DFT results

GFN1-xTB (tight binding) run on ordered Ge0.25Si0.75 (P3m1), -3% biaxial strain in the (0001) plane (remark: doubtful: the gap is so narrow that the bands may be inverted) finished: orientationally averaged effective hole mass (harmonic average) = 0.332 m_e
DFT (PBE) run on PtCuAl2 (Cm) finished: D_calc = 9.038 g/cm3, average nearest-neighbor distance = 2.571 Å, a-axis lattice constant = 8.761 Å, b-axis lattice constant = 3.349 Å, c-axis lattice parameter = 4.132 Å, conventional unit cell angle β = 108.7 deg
PW91 run on LiHfZr2 (Pmm2) finished: mean density of states in a window of roughly ±0.2 eV centred on E_F = 1.230 states/eV per atom, average electron speed at the Fermi level = 2.457 10⁵ m/s
r2SCAN meta-GGA run on NbTi2W3N6 (P3m1), at 5 GPa finished: mean density of states in a window of roughly ±0.4 eV centred on E_F = 0.387 states/eV per atom
PBE+D3(BJ) run on NbPtSe4 (P2/m) finished: mean density of states in a window of roughly ±0.2 eV centred on E_F = 0.609 states/eV per atom
HSE03 run on SbAlSe2Te (R3m), on the lattice of SbGaSe2Te finished: theoretical energy band gap = 0.41 eV
DFT (PBEsol) run on TiV3Co4Si4 (Pm), +1.6% uniaxial strain along [100] finished: a-axis lattice constant = 6.024 Å, b-axis lattice constant = 3.532 Å, c-axis lattice parameter = 6.760 Å, D_calc = 6.336 g/cm3, average nearest-neighbor distance = 2.322 Å, shortest Si–neighbor distance in the first coordination shell = 2.216 Å
GW (G0W0 from PBE) run on rutile SnO2 (P42/mnm) finished: theoretical energy band gap = 2.52 eV; vs experimental value: band gap = 3.5 eV (n-type electrode)
DFT (PBE) run on NbTi3Si4 (Pmmm) finished: largest Si–ligand distance in the first coordination shell = 2.930 Å
MACE-MPA-0 (machine-learned potential) run on Fe13Sn3 (Pm-3m), at 5 GPa finished: cell volume per atom = 12.9 Å^3/atom
HSE06@PBE run on Ge3ZrO8 (P-4m2) finished: theoretical energy band gap = 3.10 eV
DFT (PBEsol) run on B2 CsCl, +0.5% biaxial strain in the (111) plane finished: a-axis lattice constant = 4.071 Å, D_calc = 4.144 g/cm3, average nearest-neighbor distance = 3.504 Å, shortest Cl–neighbor distance in the first coordination shell = 3.504 Å, largest Cl–ligand distance in the first coordination shell = 3.533 Å, strain component in the direction normal to (111) = -0.402 %; vs experimental value: unstrained CsCl (Pm-3m): a = 4.12 Å, density = 3.988 g/cm³ (single crystal, 298 K)
vdW-DF-cx run on NbTiAl10 (P312) finished: cell volume per atom = 16.1 Å^3/atom
DFT (PBEsol) run on Zr3Nb2O10 (C2/m), -1.6% uniaxial strain along [100] finished: largest O–ligand distance in the first coordination shell = 2.563 Å, average lateral strain = 0.638 %
DFT (PBE) run on ordered Sc0.75In0.25N (R-3m) finished: a-axis lattice constant = 3.240 Å, c-axis lattice parameter = 31.45 Å, D_calc = 5.328 g/cm3, average nearest-neighbor distance = 2.270 Å, shortest N–neighbor distance in the first coordination shell = 2.249 Å, largest N–ligand distance in the first coordination shell = 2.331 Å
DFT (PBEsol) run on TaVO5 (P21/m), -3% uniaxial strain along [100], other dimensions held (remark: doubtful: the result may have an error that comes from the set-up or the analysis) finished: average electron effective mass = 3.38 m_e
DFT (PBEsol) run on ordered Ga0.8Al0.2N (I-4m2), +1.5% biaxial strain in the (100) plane finished: orientationally averaged effective hole mass (harmonic average) = 0.414 m_e, energy relative to the unstrained structure = 6.296 meV per atom, average in-plane normal stress (+ tensile, − compressive) = 5.871 GPa
DFT (PBEsol) run on ordered HgS0.6Se0.4 (R3m) finished: D_calc = 7.813 g/cm3, average nearest-neighbor distance = 2.563 Å, a-axis lattice constant = 4.224 Å, c-axis lattice parameter = 51.88 Å, mean Hg-site bond distance (CN = 4) = 2.590 Å
DFT (PBEsol) run on BeCu3O4 (P3m1) finished: cell volume per atom = 9.7 Å^3/atom
rev-vdW-DF2 run on D022 TaAl3, +1% uniaxial strain along [110] finished: theoretical energy band gap = 0.00 eV; vs experimental value: unstrained TaAl3 (I4/mmm): band gap = 0 eV (metallic, no gap)
PET-MAD-S 1.6 (machine-learned potential) run on CoIr2Si6 (P-3m1), -1% uniaxial strain along [1-100] finished: cell volume per atom = 14.4 Å^3/atom
DFT-LDA run on TaSbSe5 (I4mm) (remark: doubtful: it includes the strain energy of another functional's geometry) finished: formation energy per atom = 0.15 eV per atom
DFT-LDA run on SbBN2 (R3) (remark: doubtful) finished: orientationally averaged effective hole mass (harmonic average) = 3.333 m_e
r2SCAN meta-GGA run on ordered CoNiGe0.5Si1.5 (Pm) (remark: doubtful: it includes the strain energy of another functional's geometry) finished: formation energy per atom = -0.38 eV per atom
PET-OMat-S (machine-learned potential) run on Pd4Pt2Si3 (Amm2) finished: cell volume per atom = 14.6 Å^3/atom
EAM (force field) run on FeNi4 (C2/m), +0.8% uniaxial strain along [100] finished: energy relative to the unstrained structure = 0.429 meV per atom, uniaxial normal stress (compression negative) = 1.620 GPa
PET-OMat-S (machine-learned potential) run on MnS2 (Fd-3m) finished: cell volume per atom = 18.4 Å^3/atom; vs experimental value: MnS2 (Pa-3): volume = 18.76 Å³/atom (diffraction)
r2SCAN meta-GGA run on cubic La2O3 (Ia-3) finished: theoretical energy band gap = 3.90 eV; vs experimental value: La2O3 (C-form, Ia-3): optical gap = 5.6 eV (film, onset of strong absorption, UV absorption edge)
DFT (PBEsol) run on ordered Sn0.25Ge0.75 (P-3m1) finished: theoretical energy band gap = 0.00 eV
revPBE run on ordered Hf0.5Ti0.5S2 (P-4m2) finished: cell volume per atom = 19.8 Å^3/atom
PBE+D3(BJ) run on VReS4 (P-3m1), +0.5% biaxial strain in the (0001) plane finished: total magnetic moment per atom = 0.10 μB/atom
revTPSS run on ordered FeSn0.5Si0.5 (P-6m2) finished: total magnetic moment per atom = 0.71 μB/atom